Computed values

With PBEsol, we obtain for orthorhombic TaVWN₃ (space group Amm2, orthorhombic) (uniaxially strained by -1.2% along [001]) a volume of 9.7 Å³/atom.
With PBEsol, we obtain for tetragonal ordered Ge₀.₂₅Si₀.₇₅ (space group P4̄m2, tetragonal) (+1.2% biaxial strain parallel to (100)) a volume of 21.0 Å³/atom.
Calculations on tetragonal CoZnTe₂ (space group P4̄m2, tetragonal) (+3% biaxial strain parallel to (001)) with CHGNet 0.3.0+D3(BJ) (machine-learned potential) yield a volume of 24.6 Å³/atom.
With PBEsol, we obtain for tetragonal NaP (space group P4/mmm, tetragonal) a volume of 17.0 Å³/atom. Experiment gives NaP (P212121) a volume of 21.60 Å³/atom (diffraction).
Calculations on hexagonal TiMoSe₄ (space group P6̄m2, hexagonal) (uniaxially strained by +0.75% along [0001]) with GFN1-xTB (tight binding) (remark: doubtful: it relaxed to a cell whose proportions differ from the given one's by over 8%) yield a volume of 20.0 Å³/atom.
Calculations on orthorhombic NiCu₃ (space group Cmmm, orthorhombic) (+1.2% biaxial strain parallel to (100)) with EAM (force field) yield a volume of 11.9 Å³/atom.
With PBE, we obtain for A7 Sb a volume of 31.7 Å³/atom. In experiments on Sb (R-3m), the volume is 30.21 Å³/atom (299 K, diffraction).
Calculations on anti-CdI2-type Ti₂O with PBE yield a volume of 12.3 Å³/atom.
With rSCAN, we obtain for VO (space group I4/mmm) (remark: doubtful: the cell isn't fully relaxed) a volume of 10.0 Å³/atom. Measurements on VO (Fm-3m) find a volume of 8.57 Å³/atom (diffraction).
With PBE+U, we obtain for tetragonal Be₂V₂GeO₇ (space group P4̄2₁m, tetragonal) a volume of 10.7 Å³/atom.
With r2SCAN, we obtain for MgAl2CSi (space group P3m1) (at 3 GPa) a volume of 14.6 Å³/atom.
Calculations on GaAlPSb (space group P3m1) with PBE yield a volume of 25.1 Å³/atom.
Calculations on KLaZr2O6 (space group Pmm2) with SevenNet-0 (machine-learned potential) yield a volume of 14.8 Å³/atom.
With SevenNet-0 (machine-learned potential), we obtain for monoclinic ordered PtGe₀.₁₂₅Si₀.₈₇₅ (space group Pm, monoclinic) a volume of 15.7 Å³/atom.
Calculations on trigonal ordered Cd₀.₈Hg₀.₂Te (space group P3m1, trigonal) with PET-MAD-S 1.6 (machine-learned potential) yield a volume of 35.3 Å³/atom.
With r2SCAN, we obtain for tetragonal MnFePd₆ (space group P4/mmm, tetragonal) a volume of 14.6 Å³/atom.
Calculations on PbSnO2 (space group P4mm) (+1% uniaxial strain along [001]) with PBE+D3(BJ) yield a volume of 18.8 Å³/atom.
Calculations on tetragonal CsPbBrCl₂ (space group P4/mmm, tetragonal) with MACE-MPA-0 (machine-learned potential) yield a volume of 39.9 Å³/atom.
Calculations on InGaO2 (space group P63/mmc) with r2SCAN+D3(BJ) yield a volume of 12.5 Å³/atom.
Calculations on monoclinic HfSnSi₂O₈ (space group Pm, monoclinic) (+2% biaxial strain parallel to (001)) with CHGNet 0.3.0+D3(BJ) (machine-learned potential) yield a volume of 10.2 Å³/atom.
Calculations on rocksalt PbSe (pressurized to 0.5 GPa) with GFN1-xTB (tight binding) yield a volume of 25.9 Å³/atom. As measured, PbSe (Fm-3m) at ambient pressure has a volume of 28.67 Å³/atom (298 K, diffraction).
With PBEsol, we obtain for spinel CdIn2O4 (space group Fd-3m) a volume of 13.9 Å³/atom. Experimentally, it has a volume of 13.75 Å³/atom (diffraction).
Calculations on SnSi7 (space group P-4m2) with LDA yield a volume of 21.5 Å³/atom.
With LDA, we obtain for rhombohedral MoS₂ (-1.5% biaxial strain parallel to (0001)) a volume of 16.5 Å³/atom. When unstrained MoS2 (R3m) is measured, the volume is 17.61 Å³/atom (diffraction).